Computed values

With HSE06+D3, we obtain for 2H-tungsten(IV) selenide (+4.5% shear strain between [1-100] and [11-20]) (remark: without LO-TO splitting) a top zone-centre optical mode of 323 cm-1. Measurements on unstrained WSe2 (P63/mmc) find a highest zone-centre phonon of 310 cm⁻¹ (resonant Raman scattering).
Calculations on BiSrBS4 in C2/m, no. 12 (-1.2% biaxial strain in the (100) plane) with optB86b-vdW yield a calculated minimum direct energy gap of 1.816 eV.
With rVV10, we obtain for SbGaSSe2 in R3m, no. 160 a calculated band gap Eg of 0.61 eV.
Calculations on antiperovskite InMn3N with PBEsol+DMFT yield a largest long-lived d-shell local moment in the paramagnetic state of 3.169 μB and a maximum instantaneous local moment of a d shell of 3.419 μB.
With PBEsol, we obtain for TaOsP in P-62m an elastic stiffness coefficient c33 of 363.2 GPa, an elastic stiffness coefficient c44 of 76.91 GPa, an isotropic Poisson ratio (VRH) of 0.347, a speed of sound (longitudinal, polycrystalline) of 5.232 km s⁻¹, a vt (polycrystal) of 2.535 km s⁻¹ and a θD from the mean sound velocity of 350.6 K.
Calculations on InSiP in R3m with MACE-MPA-0 (machine-learned potential) yield an E_f of -0.06 eV per atom.
With MACE-MPA-0 (machine-learned potential), we obtain for Cu2GeSSe2 in Cmc21, no. 36 (remark: without LO-TO splitting) a top zone-centre optical mode of 290 cm-1.
With vdW-DF3-opt1, we obtain for In5NP4 in R3m, no. 160 (remark: doubtful: it includes the strain energy of another functional's geometry) an E_f of -0.07 eV per atom.